Simulation summary

## RbNaHgCl$_4$ (P2$_1$)
r2SCAN+rVV10 results
volume: 28.3 Å³ per atom

## Na$_2$Mn(SO$_4$)F$_2$ (C2/m)
r²SCAN results
volume: 12.5 Å³ per atom

## TlBi$_2$O$_6$ (P$\bar{3}$1m)
r²SCAN results
volume: 14.6 Å³ per atom

## K$_2$NiF$_6$ (Fm$\bar{3}$m)
PBE results
volume: 15.9 Å³ per atom

## Li$_4$Ni$_3$Fe$_4$O$_{11}$ (Imm2)
r2SCAN+U results
volume: 8.8 Å³ per atom

## cinnabar HgTe (P3121)
r2SCAN+D4 results
volume: 31.5 Å³ per atom
measured: HgTe (F-43m): volume 33.70 Å³/atom (diffraction)

## Li$_2$CrO$_3$ (Ama2)
r2SCAN+U results
volume: 9.9 Å³ per atom

## RbTe (P$\bar{6}$2m)
r2SCAN+rVV10 results
volume: 46.6 Å³ per atom

## MgIn$_2$Se$_4$ (C2/m)
r2SCAN+rVV10 results
volume: 27.3 Å³ per atom

## Sr$_2$FeWO$_6$ (P2$_1$/c)
PBE results
volume: 12.7 Å³ per atom
measured: volume 12.57 Å³/atom (diffraction)

## Tl$_2$CuSbSe$_3$ (P2$_1$3)
r2SCAN+rVV10 results
volume: 28.5 Å³ per atom

## KIr$_2$B (P4/mmm)
r²SCAN results
volume: 22.4 Å³ per atom

## NaP (P21/c)
PBE results
volume: 21.2 Å³ per atom
measured: NaP (P212121): volume 21.60 Å³/atom (diffraction)

## Ba$_2$VO$_4$ (I4/mmm)
PBE+U results
volume: 15.5 Å³ per atom

## Rb$_2$SnO$_2$F$_2$ (I4/mmm)
r²SCAN results
volume: 16.8 Å³ per atom

## Cs$_3$TaTe$_4$ (I$\bar{4}$3m)
r2SCAN+rVV10 results
volume: 46.8 Å³ per atom

## Al2V4O13 (C2)
PBE results
volume: 29.2 Å³ per atom

## LiBaMg3 (C2)
r²SCAN results
volume: 29.9 Å³ per atom

## Sc$_3$Ta$_5$V$_{16}$ (P$\bar{4}$3m), ISPIN = 1
r²SCAN results
volume: 15.5 Å³ per atom

## EuH2B2O3 (P21)
r²SCAN results
volume: 9.4 Å³ per atom

## Cu2S (P4212)
r²SCAN results
volume: 17.2 Å³ per atom
measured: Cu2S (P43212): volume 15.02 Å³/atom (diffraction)

## RbMnAs (P4/nmm)
r²SCAN results
volume: 26.8 Å³ per atom
measured: volume 26.02 Å³/atom (diffraction)

## CsLiRu$_2$O$_6$ (P$\bar{3}$1m)
r2SCAN+rVV10 results
volume: 15.9 Å³ per atom

## Si$_6$I$_7$Br$_7$ (P1)
r2SCAN+D4 results
volume: 37.5 Å³ per atom

## CaYO$_2$(NO$_2$) (Cm)
HSE06 results
volume: 13.9 Å³ per atom

## Cs$_3$Ag$_2$AuSb$_2$ (C2/m)
r²SCAN results
volume: 37.6 Å³ per atom

## LiAg$_2$F$_6$ (C2/c)
r²SCAN results
volume: 13.0 Å³ per atom

## KCa2IO6 (P-31m)
PBE results
volume: 20.2 Å³ per atom

## Sr$_3$Ru$_2$O$_7$F$_2$ (P2/c)
r²SCAN results
volume: 12.8 Å³ per atom

## AlB2 (P6/mmm)
r²SCAN results
volume: 8.4 Å³ per atom

## Rb$_4$CoO$_2$I$_2$ (Immm)
r2SCAN+rVV10 results
volume: 34.6 Å³ per atom

## PaOsP (P$\bar{3}$m1)
r²SCAN results
volume: 18.4 Å³ per atom